Computed values

crystal	space group	system	theory	remark	result	measured
Fe3Ga	Immm	+2% strain applied along the [010] axis	DFT-r2SCAN	-	net magnetization 1.92 Bohr magnetons per atom	-
ZrAl3-type Pd3In	I4/mmm	+2% biaxial strain in the (100) plane	DFT-HSE06	-	calculated energy band gap 0.00 eV	-
IrIn6	P4/mmm	-	DFT-r2SCAN	-	atomic volume 24.0 A^3/atom	-
Na2ZnSiSe2S2	C2	-	DFT-r2SCAN	-	atomic volume 23.3 A^3/atom	-
LaPdSn	P-62m	uniaxial strain ∥ [11-20]: +4.5%, transverse dimensions constant	DFT-PBEsol	-	near-Fermi-level density of states (DOS, window half-width ≈ 0.2 eV) 0.302 states/eV per atom; elastic strain energy 18.48 meV per atom; longitudinal stress in uniaxial tension (+) or compression (−) 5.416 GPa	-
NaMg2AlS4	I-42m	(100)-plane biaxial strain: +2.4%, cell clamped out of plane	DFT-r2SCAN	-	static dielectric constant ε0 6.6	-
TiPt2SSe5	P3m1	-	HSE06+D3(BJ)	doubtful: it includes the strain energy of another functional's geometry	ΔHf -0.71 eV per atom	-
Na2AuCoO4	Cm	-	CHGNet 0.3.0+D3(BJ) (machine-learned potential)	doubtful: it relaxed to a cell whose proportions differ from the given one's by over 8%	atomic volume 13.4 A^3/atom	-
RhPt2Si	C2/m	-	DFT-r2SCAN	-	near-Fermi-level density of states (DOS, window half-width ≈ 0.2 eV) 0.702 states/eV per atom	-
ilmenite-type calcium metastannate	-	+2% isotropic strain within the (0001) plane	DFT (LDA)	-	atomic volume 13.4 A^3/atom	unstrained CaSnO3 (R-3): volume 13.29 Å³/atom (diffraction)
Rb2InBr5	P4/mmm	-	DFT-r2SCAN	-	maximum zone-centre vibrational frequency of the computational cell 196.1 cm^-1	-
HfNi5	F-43m	-	DFT-HSE06	without LO-TO splitting	top zone-centre optical mode 402 cm^-1	-
ZrIrCoAl	F-43m	-	SCAN	-	net magnetization 0.25 Bohr magnetons per atom	-
CsMg4Sb3	P4/mmm	-	DFT-PBEsol	-	lowest zone-center optical phonon frequency (negative if imaginary) 40.97 cm^-1	-
MgLaCuP2	P3m1	-2.4% isotropic strain within the (11-20) plane	DFT-HSE06	-	atomic volume 20.0 A^3/atom	-
3R-molybdenum(IV) selenide	-	-0.8% strain applied along the [0001] axis	PET-MAD-S 1.6+D3(BJ) (machine-learned potential)	-	atomic volume 20.4 A^3/atom	-
Mg2NiN2	C2/m	+3% isotropic strain within the (001) plane	DFT-PBEsol	-	near-Fermi-level density of states (DOS, window half-width ≈ 0.2 eV) 0.216 states/eV per atom; elastic strain energy 15.35 meV per atom; mean in-plane stress (negative in compression) 6.655 GPa	-
Hf2GaN	P63/mmc	-	DFT-PBEsol	-	bulk resistivity at room temperature 21.0 μΩ-cm	-
AgZn2BO4	I-42m	-	RPA@r2SCAN	-	ΔHf -1.69 eV per atom	-
Cd5S2Se3	R-3m	-	DFT-r2SCAN	-	lowest zone-center optical phonon frequency (negative if imaginary) 30.52 cm^-1	-
Sc3GeSe2	Immm	-1.5% uniaxial strain along [100]	TM	-	calculated energy band gap 0.00 eV	-
alpha-titanium	P63/mmc	(10-10)-plane biaxial strain: +2.4%, cell clamped out of plane	EAM (force field)	without LO-TO splitting	top zone-centre optical mode 284 cm^-1	-
BaMnWO6	P312	-	DFT-PBEsol	-	Debye temperature ΘD from the average sound velocity 355.6 K	-
PNO	P-4	-	RPA@r2SCAN	-	relative total energy (I212121 phase taken as zero) 98.56 meV per atom	-
FeNi2S4	C2/m	-	SevenNet-0 (machine-learned potential)	doubtful: it relaxed to a cell whose proportions differ from the given one's by over 8%	lowest zone-center optical phonon frequency (negative if imaginary) 62.91 cm^-1	-
LiPtH	P4/mmm	-	DFT-PBEsol	-	ΔHf -0.45 eV per atom	-
SrS3 (strontium trisulfide)	P-421m	-	DFT-HSE06	-	calculated energy band gap 2.64 eV	-
BeMg3S3Se	R3m	-	r2SCAN+D3(BJ)-ATM	-	directionally averaged hole effective mass (harmonic mean) 0.656 m_e	-
RbICl2	R-3m	-	AFQMC	-	cohesive energy 2.480 eV per atom	-
Rb2InScS4	P2/m	-	DFT-r2SCAN	-	atomic volume 25.0 A^3/atom	-
Ti2Sn	P63/mmc	-	vdW-DF3-opt2	-	calculated energy band gap 0.00 eV	-
ScZr4Al	Cmmm	-	DFT-r2SCAN	-	near-Fermi-level density of states (DOS, window half-width ≈ 0.2 eV) 1.268 states/eV per atom; polycrystalline shear modulus in the Voigt-Reuss-Hill approximation 31.47 GPa; E_VRH 84.21 GPa; Poisson's ratio from the Hill-averaged bulk and shear moduli 0.338; isotropic aggregate VP 4.836 km/s; polycrystalline transverse sound velocity 2.393 km/s	-